DFT results

hybrid DFT (HSE06) predicts that half-Heusler YPtSb (temperature: 300) has a lattice thermal conductivity in its best direction at 300 K by the Boltzmann equation in HSE06 of 5.11 W/(m K), a mean lattice thermal conductivity with one isotope of each element at 300 K by the Boltzmann equation in HSE06 of 5.14 W/(m K), a share of the heat-carrying phonons' scattering that is by four-phonon collisions at 300 K by the Boltzmann equation in HSE06 of 6.2 %, a free path beyond which half of the heat is carried at 300 K by the Boltzmann equation in HSE06 of 37.9 nm, a lattice thermal conductivity along a at 300 K by the Boltzmann equation in HSE06 of 5.11 W/(m K) and a lattice thermal conductivity along b at 300 K by the Boltzmann equation in HSE06 of 5.11 W/(m K). HSE06+D3 gives trigonal GaSiS₃ (P3̄1m, trigonal) (temperature: 300) a lattice thermal conductivity in its best direction at 300 K by the Boltzmann equation in HSE06 of 5.17 W/(m K), a mean lattice thermal conductivity with one isotope of each element at 300 K by the Boltzmann equation in HSE06 of 4.31 W/(m K), a share of the heat-carrying phonons' scattering that is by four-phonon collisions at 300 K by the Boltzmann equation in HSE06 of 6.3 %, a free path beyond which half of the heat is carried at 300 K by the Boltzmann equation in HSE06 of 53.3 nm, a lattice thermal conductivity along a at 300 K by the Boltzmann equation in HSE06 of 5.17 W/(m K) and a lattice thermal conductivity along b at 300 K by the Boltzmann equation in HSE06 of 5.17 W/(m K). hybrid DFT (HSE06) predicts that triclinic WTe₃O₁₂ (P1̄, triclinic) has a lattice thermal conductivity in its best direction at 300 K by the Boltzmann equation in HSE06 of 34.87 W/(m K). hybrid DFT (HSE06) gives tetragonal ZnBeGe₂N₄ (I4̄, tetragonal) a lattice thermal conductivity in its best direction at 300 K by the Boltzmann equation in HSE06 of 59.18 W/(m K). hybrid DFT (HSE06) gives sulvanite-type Cu3VTe4 (P-43m) a lattice thermal conductivity in its best direction at 300 K by the Boltzmann equation in HSE06 of 5.28 W/(m K). hybrid DFT (HSE06) gives cubic double perovskite Ba₂ZnWO₆ (temperature: 300) a lattice thermal conductivity in its best direction at 300 K by the Boltzmann equation in HSE06 of 3.98 W/(m K), a mean lattice thermal conductivity with one isotope of each element at 300 K by the Boltzmann equation in HSE06 of 4.00 W/(m K), a share of the heat-carrying phonons' scattering that is by four-phonon collisions at 300 K by the Boltzmann equation in HSE06 of 12.8 %, a free path beyond which half of the heat is carried at 300 K by the Boltzmann equation in HSE06 of 8.2 nm, a lattice thermal conductivity along a at 300 K by the Boltzmann equation in HSE06 of 3.98 W/(m K) and a lattice thermal conductivity along b at 300 K by the Boltzmann equation in HSE06 of 3.98 W/(m K). hybrid DFT (HSE06) predicts that rhombohedral MgZr(BO₃)₂ (R3̄, rhombohedral) has a lattice thermal conductivity in its best direction at 300 K by the Boltzmann equation in HSE06 of 9.57 W/(m K). hybrid DFT (HSE06) gives monoclinic Sc₂Si₂O₇ (P2₁/c, monoclinic) (temperature: 300) a lattice thermal conductivity in its best direction at 300 K by the Boltzmann equation in HSE06 of 8.66 W/(m K), a mean lattice thermal conductivity with one isotope of each element at 300 K by the Boltzmann equation in HSE06 of 7.82 W/(m K), a share of the heat-carrying phonons' scattering that is by four-phonon collisions at 300 K by the Boltzmann equation in HSE06 of 9.4 %, a free path beyond which half of the heat is carried at 300 K by the Boltzmann equation in HSE06 of 49.0 nm, a lattice thermal conductivity along a at 300 K by the Boltzmann equation in HSE06 of 7.77 W/(m K) and a lattice thermal conductivity along b at 300 K by the Boltzmann equation in HSE06 of 7.47 W/(m K). Experimentally, Sc2Si2O7 (C2/m) has a thermal conductivity of 9.3 W/(m K) (polycrystal, 295 K, steady-state thermoreflectance). hybrid DFT (HSE06) predicts that monoclinic Sr₂ScSbO₆ (temperature: 300) has a lattice thermal conductivity in its best direction at 300 K by the Boltzmann equation in HSE06 of 3.81 W/(m K), a mean lattice thermal conductivity with one isotope of each element at 300 K by the Boltzmann equation in HSE06 of 3.64 W/(m K), a share of the heat-carrying phonons' scattering that is by four-phonon collisions at 300 K by the Boltzmann equation in HSE06 of 12.4 %, a free path beyond which half of the heat is carried at 300 K by the Boltzmann equation in HSE06 of 24.2 nm, a lattice thermal conductivity along a at 300 K by the Boltzmann equation in HSE06 of 3.55 W/(m K) and a lattice thermal conductivity along b at 300 K by the Boltzmann equation in HSE06 of 3.81 W/(m K). hybrid DFT (HSE06) gives orthorhombic SrPd₃O₆ (Cmmm, orthorhombic) (temperature: 300) a lattice thermal conductivity in its best direction at 300 K by the Boltzmann equation in HSE06 of 52.39 W/(m K), a mean lattice thermal conductivity with one isotope of each element at 300 K by the Boltzmann equation in HSE06 of 48.24 W/(m K), a share of the heat-carrying phonons' scattering that is by four-phonon collisions at 300 K by the Boltzmann equation in HSE06 of 4.9 %, a free path beyond which half of the heat is carried at 300 K by the Boltzmann equation in HSE06 of 208.5 nm, a lattice thermal conductivity along a at 300 K by the Boltzmann equation in HSE06 of 42.99 W/(m K) and a lattice thermal conductivity along b at 300 K by the Boltzmann equation in HSE06 of 43.36 W/(m K). hybrid DFT (HSE06) gives jeppeite (K₂Ti₆O₁₃) a lattice thermal conductivity in its best direction at 300 K by the Boltzmann equation in HSE06 of 5.36 W/(m K). hybrid DFT (HSE06) predicts that chalcopyrite CuAlS₂ has a lattice thermal conductivity in its best direction at 300 K by the Boltzmann equation in HSE06 of 6.12 W/(m K) and a rise in the lattice thermal conductivity in HSE06 at 300 K with one isotope of each element of 0.35 %. hybrid DFT (HSE06) gives BiSc3S6 (P21/m) (temperature: 300) a lattice thermal conductivity in its best direction at 300 K by the Boltzmann equation in HSE06 of 2.53 W/(m K), a mean lattice thermal conductivity with one isotope of each element at 300 K by the Boltzmann equation in HSE06 of 1.67 W/(m K), a share of the heat-carrying phonons' scattering that is by four-phonon collisions at 300 K by the Boltzmann equation in HSE06 of 9.6 %, a free path beyond which half of the heat is carried at 300 K by the Boltzmann equation in HSE06 of 5.3 nm, a lattice thermal conductivity along a at 300 K by the Boltzmann equation in HSE06 of 1.03 W/(m K) and a lattice thermal conductivity along b at 300 K by the Boltzmann equation in HSE06 of 2.53 W/(m K). hybrid DFT (HSE06) predicts that orthorhombic CaTiO3 (Pnma) has a lattice thermal conductivity in its best direction at 300 K by the Boltzmann equation in HSE06 of 3.19 W/(m K). hybrid DFT (HSE06) predicts that GaAlSb2 (R3m) (temperature: 300) has a lattice thermal conductivity in its best direction at 300 K by the Boltzmann equation in HSE06 of 44.12 W/(m K), a mean lattice thermal conductivity with one isotope of each element at 300 K by the Boltzmann equation in HSE06 of 44.23 W/(m K), a share of the heat-carrying phonons' scattering that is by four-phonon collisions at 300 K by the Boltzmann equation in HSE06 of 17.0 %, a free path beyond which half of the heat is carried at 300 K by the Boltzmann equation in HSE06 of 980.1 nm, a lattice thermal conductivity along a at 300 K by the Boltzmann equation in HSE06 of 44.12 W/(m K) and a lattice thermal conductivity along b at 300 K by the Boltzmann equation in HSE06 of 44.12 W/(m K). hybrid DFT (HSE06) gives B₂O₃-I (temperature: 300) a lattice thermal conductivity in its best direction at 300 K by the Boltzmann equation in HSE06 of 8.63 W/(m K), a mean lattice thermal conductivity with one isotope of each element at 300 K by the Boltzmann equation in HSE06 of 7.13 W/(m K), a share of the heat-carrying phonons' scattering that is by four-phonon collisions at 300 K by the Boltzmann equation in HSE06 of 15.7 %, a free path beyond which half of the heat is carried at 300 K by the Boltzmann equation in HSE06 of 8.2 nm, a lattice thermal conductivity along a at 300 K by the Boltzmann equation in HSE06 of 8.63 W/(m K) and a lattice thermal conductivity along b at 300 K by the Boltzmann equation in HSE06 of 8.63 W/(m K). Experiment gives B2O3 (amorphous) a thermal conductivity of 0.58 W/(m K) (300 K).